Computed values

- VNbO₄ in Cmmm, No. 65: GGA-PBE density of states within about 0.2 eV of the Fermi level 0.557 states/eV per atom, spin polarisation near the Fermi level 82.29 %, largest spin moment on one atom 1.482 μB
- Hf2TiVO8 in Cm: GGA-PBEsol calculated band gap 0.5 eV
- AlScO₃ in Pm-3m, No. 221: DFT-LDA mean electron mass 0.57 m_e
- AgInAsI in R3m, -1.5% biaxial strain in the (11-20) plane: DFT-LDA energy relative to the unstrained cell 3.233 meV/atom, mean in-plane stress, positive in tension -1.154 GPa
- WO₃ in Pm-3m, No. 221, (001)-plane biaxial strain: +3%, cell clamped out of plane: GGA-PBE (remark: without LO-TO splitting) top optical phonon 525 cm-1
- SiC in C2/c: RPBE volume 11 Å³/atom; vs measured: SiC (R3m): volume 10.34 Å³/atom (diffraction)
- HfCrN₂ in P4/mmm, No. 123: GGA-PBE lowest optical phonon at the zone centre (negative if imaginary) 152.8 cm⁻¹
- corundum-type Ga₂O₃, biaxially strained by +2% in the (0001) plane: HSE06@PBE calculated band gap 4.0 eV; vs measured: unstrained Ga2O3 (α, corundum, R-3c): band gap 5.1 eV
- LuTaO₄ in I-4m2, No. 119: HSE06@PBE calculated smallest direct gap 5.018 eV
- Gd₁₄Sn₃As₁₂ in R3, No. 146: PBE+U energy of formation -1.0 eV/atom
- Ba₂TiSnO₆ in Pmm2, No. 25, under 3 GPa pressure: rigid-ion Morse (force field) (remark: doubtful) volume 13 Å³/atom
- InB₇N₈ in Amm2, No. 38: rev-vdW-DF2 lattice constant a 2.596 Å, lattice constant b 12.82 Å, lattice constant c 9.373 Å, density 3.222 g/cm³, mean distance to the nearest neighbour 1.482 Å
- Hf₂CN in R-3m, No. 166: GGA-PBE energy of formation -1.4 eV/atom
- Pb2CrReO6 in Fm-3m: SevenNet-l3i5 (machine-learned potential) volume 13 Å³/atom
- WS2, sheet, -2% biaxial strain in its plane: GFN1-xTB (tight binding) energy relative to the unstrained cell 10.20 meV/atom, mean in-plane stress, positive in tension -2.746 N/m
- IrRh₂Sn in I4/mmm, No. 139, under uniaxial strain of +2.4% in the [001] direction: r2SCAN meta-GGA calculated band gap 0.0 eV
- Si₂GeN₄ in P2₁/m, No. 11, ε = +2% along [010], all other strain components zero: GFN1-xTB (tight binding) hole mass (harmonic mean over directions) 2.043 m_e, energy relative to the unstrained cell 4.865 meV/atom, uniaxial stress, positive in tension 6.524 GPa
- GeBi₃SbTe₇ in P3m1, No. 156, biaxially strained by +3% in the (0001) plane: rev-vdW-DF2 volume 34 Å³/atom
- NaCrO₂ in C2/m, No. 12, +3.38% shear, axes [010] and [001]: r2SCAN meta-GGA net moment 0.0 μB/atom
- Ca2NF in P-3m1: GGA-PBEsol lattice constant a 3.425 Å, lattice constant c 6.053 Å, density 3.055 g/cm³, mean distance to the nearest neighbour 2.428 Å
- Li₂TaAsO₆ in R3, No. 146: GGA-PBEsol hole mass (harmonic mean over directions) 2.165 m_e
- B20 CoSi in P2₁3, No. 198, (111)-plane biaxial strain: +2.4%, cell clamped out of plane: GGA-PBEsol energy relative to the unstrained cell 19.89 meV/atom, mean in-plane stress, positive in tension 12.01 GPa
- PdNiSi₄ in R-3m, No. 166: PET-OMat-S (machine-learned potential) (remark: doubtful: it relaxed to a cell whose proportions differ from the given one's by over 8%) shear modulus (Hill average) 32.08 GPa, Young's modulus (Hill average) 89.05 GPa, elastic constant C11 184.8 GPa, elastic constant C12 113.6 GPa, elastic constant C13 104.2 GPa, elastic constant C33 178.2 GPa
- LiZnPTe4 in I-4: HSE06 hybrid DFT calculated smallest direct gap 1.804 eV
- KSrCO₃F in P-6m2, No. 187: PBE0@PBE calculated band gap 6.6 eV; vs measured: optical gap 6.36 eV (single crystal, UV transmission cut-off wavelength)
- Ba₂ZrPbO₆ in I4/m, No. 87, biaxially strained by +1.6% in the (001) plane: GGA-PBEsol lattice constant a 6.038 Å, lattice constant c 8.410 Å, density 7.246 g/cm³, mean distance to the nearest neighbour 2.236 Å, shortest distance from O to its first shell of neighbours 2.064 Å, longest distance from O to its first shell of neighbours 2.201 Å
- Sr₃FeNb₂O₉ in P-3m1, No. 164: PBE+U calculated gap between filled and empty bands at the mesh's k-points, which can be wider than the band gap (0 if under 0.1 eV) 0.00 eV
- GeNbCSn in Pmm2, No. 25: GGA-PBE density of states within about 0.2 eV of the Fermi level 0.599 states/eV per atom, mean Fermi velocity 4.377 10⁵ m/s
- In2Ga2PSbAs2 in C2, +1% uniaxial strain along [010]: SevenNet-0+D3(BJ) (machine-learned potential) volume 26 Å³/atom
- SiSn in P3m1, No. 156, biaxially strained by +3% in the (0001) plane: revPBE density of states within about 0.2 eV of the Fermi level 0.126 states/eV per atom
- Gd₂OSe₂ in Pnma, No. 62: GGA-PBEsol largest spin moment on one atom 6.777 μB
- Ge2SnTiO6 in P4/mmm: GGA-PBEsol mean electron mass 0.28 m_e